DFT results

Fe9CoPd2 [P4/mmm]; EAM (force field); average volume per atom: 12.1 Å3/atom
Co3Ge2 [P-6m2], +1.5% uniaxial strain along [0001]; PBEsol; average volume per atom: 12.6 Å3/atom
tantalum titanium nitride (TaTiN2) [Imm2, no. 44]; PBE; average volume per atom: 10.4 Å3/atom
manganese aluminum telluride (MnAl2Te4) [Fmm2, no. 42], -1.6% biaxial strain in the (001) plane; PBEsol; average volume per atom: 29.7 Å3/atom
ordered CoGe0.5Si0.5 [P2_1, no. 4], +2% biaxial strain in the (001) plane; PBEsol; average volume per atom: 11.5 Å3/atom
europium manganese phosphide (EuMn2P2) [P-3m1, no. 164]; PBEsol; average volume per atom: 16.3 Å3/atom
WMoN2 [P-3m1], +1.2% biaxial strain in the (0001) plane; PBEsol; average volume per atom: 10.0 Å3/atom
Nb2CN [P3m1, no. 156]; PBE; average volume per atom: 13.7 Å3/atom
Sn2SbI [P4/mmm, no. 123]; PET-MAD-S 1.6 (machine-learned potential); average volume per atom: 33.0 Å3/atom
ordered ZrNCl0.5Br0.5 [Pmm2, no. 25], -0.8% biaxial strain in the (001) plane; PBE+D3(BJ); average volume per atom: 20.3 Å3/atom
ordered Si0.5Ge0.5 [Pmma, no. 51], +1.2% biaxial strain in the (100) plane; Tersoff (force field); average volume per atom: 21.6 Å3/atom
Si3Ge2Sn [Imm2, no. 44], -2.4% uniaxial strain along [100]; LDA; average volume per atom: 22.0 Å3/atom
ordered WSi0.5Ge1.5 [Cm, no. 8]; PET-OMat-S (machine-learned potential); average volume per atom: 18.9 Å3/atom
Cd2ZnF6 [Immm]; LDA; average volume per atom: 11.6 Å3/atom
chalcopyrite CuGaSe2, -0.8% biaxial strain in the (001) plane; PET-OMAD-S (machine-learned potential); average volume per atom: 21.4 Å3/atom [observed: unstrained CuGaSe2 (I-42d): volume 21.76 Å³/atom (293 K, diffraction)]
magnesium lanthanum tungsten oxide (MgLa2WO6) [R-3, no. 148], +2.4% biaxial strain in the (11-20) plane; PBE; average volume per atom: 13.0 Å3/atom
Ca5OSe4 [I4/mmm, no. 139]; PBEsol; average volume per atom: 23.3 Å3/atom
Sc2O2Se [I4/mmm, no. 139], at 5 GPa; PBE; average volume per atom: 14.3 Å3/atom
WMoS2Se2 [P-6m2], -0.5% biaxial strain in the (0001) plane; PBE+D3(BJ); average volume per atom: 18.4 Å3/atom
marcasite FeS2; PBEsol; average volume per atom: 13.0 Å3/atom [observed: volume 13.61 Å³/atom (diffraction)]
ordered Hf0.25Zr0.75O2 [P-4m2, no. 115]; PBE; average volume per atom: 11.5 Å3/atom
TiTaNb2N4 [P4/mmm], at 1.5 GPa; PBEsol; average volume per atom: 10.2 Å3/atom
vanadium iridium silicide (VIrSi) [P-62m, no. 189]; PET-OMat-S (machine-learned potential); average volume per atom: 14.0 Å3/atom
ordered Sn0.5Si4.5C [P3, no. 143]; GFN1-xTB (tight binding); average volume per atom: 18.2 Å3/atom
BaHfSiCl [R3m, no. 160]; PBE; average volume per atom: 26.9 Å3/atom
ordered Hg0.5Cd0.5Se [P3m1, no. 156], at 3 GPa; PBE; average volume per atom: 28.5 Å3/atom
ordered VS1.75Se0.25 [R3m, no. 160]; PET-OMat-S (machine-learned potential); average volume per atom: 17.9 Å3/atom
potassium cadmium telluride (K2Cd3Te4) [P-43m, no. 215], at 1 GPa; PET-OMAD-S (machine-learned potential); average volume per atom: 37.2 Å3/atom
TiPtSiGe [Pmc2_1, no. 26], +4.5% biaxial strain in the (001) plane; PET-OMAD-S (machine-learned potential) (remark: doubtful: it relaxed to a cell whose proportions differ from the given one's by over 8%); average volume per atom: 16.0 Å3/atom
CdAsTe3 [C2/m], -1% biaxial strain in the (001) plane; PBE+D3(BJ); average volume per atom: 30.3 Å3/atom
ordered W0.5Mo0.5S1.25Se0.75 [P3m1, no. 156], -1.5% biaxial strain in the (0001) plane; GFN1-xTB (tight binding) (remark: doubtful: it relaxed to a cell whose proportions differ from the given one's by over 8%); average volume per atom: 17.5 Å3/atom
titanium bismuth sulfide (TiBi2S6) [Fdd2, no. 43], +1.5% biaxial strain in the (001) plane; LDA (remark: doubtful: it relaxed to a cell whose proportions differ from the given one's by over 8%); average volume per atom: 28.2 Å3/atom